1. NaScSTe (R3m): PBEsol mean atomic volume 24 Å3/atom
2. wurtzite GaN (P6$_3$mc, No. 186): PBEsol mean atomic volume 11 Å3/atom [experiment: volume = 11.52 Å³/atom (diffraction)]
3. In$_2$GaAlAs$_4$ (Cm, No. 8): PBE mean atomic volume 27 Å3/atom
4. VC (Immm, No. 71): PBE mean atomic volume 9 Å3/atom [experiment: VC (Fm-3m): volume = 9.14 Å³/atom (diffraction)]